Simulation summary

When V2WNbO8 (space group Cmm2) (+1.2% biaxial strain in the (100) plane) is calculated with GGA-PBE, the magnetic moment is 0.24 μB per atom.
In experiments on unstrained TiO2 (I41/amd), the volume is 11.35 Å³/atom (298 K, diffraction). We ran GGA-PBEsol on anatase TiO2 (+0.5% uniaxial strain along [110]) and found that its volume is 11.4 Å³ per atom.
When spinel MgRh2O4 (space group Fd-3m) is calculated with GGA-PBEsol, the calculated smallest direct gap is 1.057 eV.
When ReVTe4 (space group P-6m2) (at 0.5 GPa) is calculated with rVV10, the volume is 26.3 Å³ per atom.
We ran GGA-PBEsol on LiNbO3-type SnMnO3 (at 2.5 GPa) and found that its magnetic moment is 0.99 μB per atom.
When LaYTaNbO8 (space group P2) is calculated with r²SCAN, the mean distance from the Y site to its 8 nearest neighbours is 2.404 Å.
When HfZrTi2O8 (space group Pm) is calculated with GGA-PBEsol, the lattice constant a is 6.131 Å, the lattice constant b is 3.851 Å, the lattice constant c is 9.336 Å, the density is 3.717 g/cm³, the mean distance to the nearest neighbour is 1.893 Å and the β of the conventional cell is 90.03 °.
When MgPbBi2 (space group P4/mmm) is calculated with GGA-PBE, the density of states within about 0.2 eV of the Fermi level is 0.496 states/eV per atom and the mean Fermi velocity is 9.482 10⁵ m/s.
We ran r²SCAN on GaCuO2 (space group P3m1) (remark: doubtful: it includes the strain energy of another functional's geometry) and found that its formation energy is -1.16 eV per atom.
When ZnPbTe2 (space group R-3m) (on the lattice of PbCdTe2) is calculated with GGA-PBE, the density of states within about 0.2 eV of the Fermi level is 0.194 states/eV per atom and the mean Fermi velocity is 5.202 10⁵ m/s.
We ran GGA-PBE on MgNa4Te2Cl2 (space group I4/mmm) (remark: without LO-TO splitting) and found that its highest zone-center phonon is 284 cm⁻¹.
When Al2CoMn (space group P4/mmm) (+1.2% biaxial strain in the (110) plane) is calculated with optB88-vdW, the density of states within about 0.2 eV of the Fermi level is 0.685 states/eV per atom, the mean Fermi velocity is 2.982 10⁵ m/s, the spin polarisation near the Fermi level is -64.37 % and the largest spin moment on one atom is 1.546 μB.
We ran MACE-MPA-0 (machine-learned potential) on SnHfO4 (space group P2_1/c) and found that its energy relative to the R-3m structure is -109.9 meV/atom.
We ran GGA-PBE on NbYB4 (space group Pmmm) and found that its density of states within about 0.2 eV of the Fermi level is 0.133 states/eV per atom.
We ran GGA-PBEsol on a sheet of InSbSe3 (remark: without LO-TO splitting) and found that its highest zone-center phonon is 208 cm⁻¹.
We ran PET-OMat-S (machine-learned potential) on Na2O (space group Pn-3m) (remark: without LO-TO splitting) and found that its highest zone-center phonon is 418 cm⁻¹.